Calculated properties

We ran MACE-MPA-0 (machine-learned potential) on antimony incorporated on the tin sublattice (Sb_Sn) in La2Pt3Sn (P6_3/mmc) (1/6 substitution) and found that its substitution energy E_sub is -0.61 eV.

When Co2Fe2PdPtNi2 (P2/m) is calculated with DFT-HSE06, the DOS near EF (about ±0.4 eV) is 0.348 states/eV per atom, the electron spin polarization in an energy window around EF is -46.13 % and the largest single-site spin moment (m_max) is 3.411 μB.

When a neutral Zn vacancy in YRh2Zn3 (P6/mmm) (36-atom cell, from the pure elements) is calculated with DFT-HSE06 (remark: doubtful: it includes the strain energy of another functional's geometry), the energy of formation is 1.91 eV.

When Hg3S2Se (P3m1) is calculated with PET-OMat-S+D3(BJ) (machine-learned potential), the G_Hill is 15.29 GPa, the Young's modulus E in the Hill approximation is 41.78 GPa, the C11 is 77.96 GPa, the C12 is 40.18 GPa, the C13 is 36.30 GPa and the C33 is 85.26 GPa.

When ZnAlNO (Pca21) is calculated with DFT-PBEsol, the lowest optical phonon frequency at Γ (imaginary shown as negative) is 120.9 1/cm.

When CaGe2P2 (R-3m) is calculated with rVV10, the enthalpy of formation is -0.49 eV/atom.

When TiW2 (0 0 1) (I4/mmm) (14.2 Å thin film) is calculated with r2SCAN+SOC, the work function Φ is 4.06 eV.

When Zr2Ni2Li (P4/mbm) is calculated with DFT-PBEsol, the DOS near EF (about ±0.4 eV) is 0.804 states/eV per atom.

We ran DFT (LDA) on Cd2Zn3S2Se3 (11-20) (R3m) (8.0 Å thin film) and found that its valence band maximum below the vacuum level is 6.01 eV.

When Mg4NiO5 (1 0 0) (C2/m) (17.1 Å thin film) is calculated with HISS, the electron affinity is 3.47 eV.

We ran r2SCAN+D3(BJ) on the (11-20) surface of 2H-YCuO2 (P63/mmc) (5.3 Å film) and found that its electron affinity is 1.73 eV.

We ran HISS on filled skutterudite LaRu4As12 (Im-3) and found that its DOS near EF (about ±0.4 eV) is 0.249 states/eV per atom.

When Ca2Ag3AuGe2S8 (P2) is calculated with BLYP (remark: doubtful: it includes the strain energy of another functional's geometry), the CaAg2GeS4–CaAu2GeS4 mixing energy (I222 endmembers as reference) is 8.303 meV per atom.

When bismuth incorporated on the tellurium sublattice (Bi_Te) in Cd2Zn2Se3Te (C2) (1/4 substitution) is calculated with DD-r2SCANH, the theoretical E_LUMO − E_HOMO is 0.000 eV and the largest single-site spin moment (m_max) is 0.317 μB.

When CrOF3 (P41) is measured, a = 5.174, c = 8.921 Å. We ran DFT-HSE06 on CrOF3 (P4_1) and found that its lattice parameter a is 5.400 angstrom and its unit cell dimension c is 9.109 angstrom.

When the (010) surface of Sc3AsTe (P21/m) (7.9 Å film) is calculated with PET-MAD-S 1.6 (machine-learned potential), the surface energy is 1.23 J m⁻².

We ran OFR2 on Mg9CdAu6 (P-31m) (long dopant–dopant distance) and found that its DOS near EF (about ±0.4 eV) is 0.325 states/eV per atom.

When TaRuSi (orthorhombic TiFeSi type, Ima2) is measured, the Debye temperature is 296 K (ceramic, calorimetric, low-temperature specific heat). When TaRuSi (P2_1/m) is calculated with MACE-MPA-0 (machine-learned potential), the G_Hill is 79.79 GPa, the Young's modulus E in the Hill approximation is 212.9 GPa, the Poisson's ratio (Voigt–Reuss–Hill average) is 0.334, the isotropic aggregate VP is 5.257 km s⁻¹, the speed of sound (shear waves, polycrystal) is 2.626 km s⁻¹ and the θD^el is 356.9 K.

We ran r2SCAN+rVV10 on a neutral oxygen monovacancy (V_O) in SrNiTeO6 (P312) (27-atom supercell, referenced to the pure elements) and found that its energy of formation is 2.46 eV.

We ran WC on WPd3 (1 0 0) (I4/mmm) (5.8 Å thin film) (remark: doubtful: it includes the strain energy of another functional's geometry) and found that its surface energy is 2.63 J m⁻².

We ran SevenNet-0 (machine-learned potential) on Sc3Ru2Co (Cmmm) and found that its enthalpy of formation is -0.53 eV/atom.

When Ni6In2C (Fm-3m) is calculated with DFT-HSE06, the DOS near EF (about ±0.4 eV) is 0.370 states/eV per atom.

When a neutral hydrogen interstitial defect (H_i) in CaCoS2O8 (C2/m) (36-atom simulation cell) is calculated with r2SCAN0, the theoretical E_LUMO − E_HOMO is 1.582 eV, the net μ_spin per cell is 8 μB and the largest single-site spin moment (m_max) is 2.749 μB.

When Cs3Rb2CuSb2 (R-3m) is calculated with r2SCAN+rVV10, the theoretical largest energy gap near the Fermi level is 1.379 eV and the theoretical E_LUMO − E_HOMO is 1.379 eV.